DFT results

rhombohedral Li₃BiSe₂Br₂ in R-3m, no. 166 by r2SCAN+D4 → mean atomic volume 22.5 Å^3/atom
BaGa2Ge2O8 in C2/c by r2SCAN meta-GGA → mean atomic volume 15.8 Å^3/atom [experiment: volume = 15.65 Å³/atom (diffraction)]
rock-salt NbC by r2SCAN, fully quasi-harmonic → mean linear thermal expansion coefficient at 300 K within the full quasi-harmonic approximation (r2SCAN) 6.7 10⁻⁶/K [experiment: linear thermal expansion coefficient = 6.6 10⁻⁶/K (298 K)]
CuAl2O4 in Fd-3m by r2SCAN meta-GGA → formation energy per atom -2.51 eV atom⁻¹ [experiment: formation enthalpy = -1824 kJ/mol (powder, DSC of the reaction with CO)]
orthorhombic LiTiON in Pmmn, no. 59 by r2SCAN meta-GGA → volumetric mass density 3.17 g/cm^3, decomposition energy (negative if stable) -14 meV/atom, atomisation energy per atom 5.72 eV atom⁻¹
LaRuN2 in P4/mmm by r2SCAN meta-GGA → volumetric mass density 7.87 g/cm^3, DOS at the Fermi level 0.43 per eV per atom
rhombohedral MnWN₂ in R3m, no. 160 by r2SCAN meta-GGA → formation energy per atom -0.63 eV atom⁻¹
orthorhombic AgZnAl in Ama2, no. 40 by PBEsol, quasi-harmonic to first order → mean linear thermal expansivity at 300 K calculated with the PBEsol functional 21.1 10⁻⁶/K, thermodynamic Gruneisen parameter γ_th from PBEsol at T = 300 K 2.38, α_V B_T (300 K, PBEsol) 6.05 MPa/K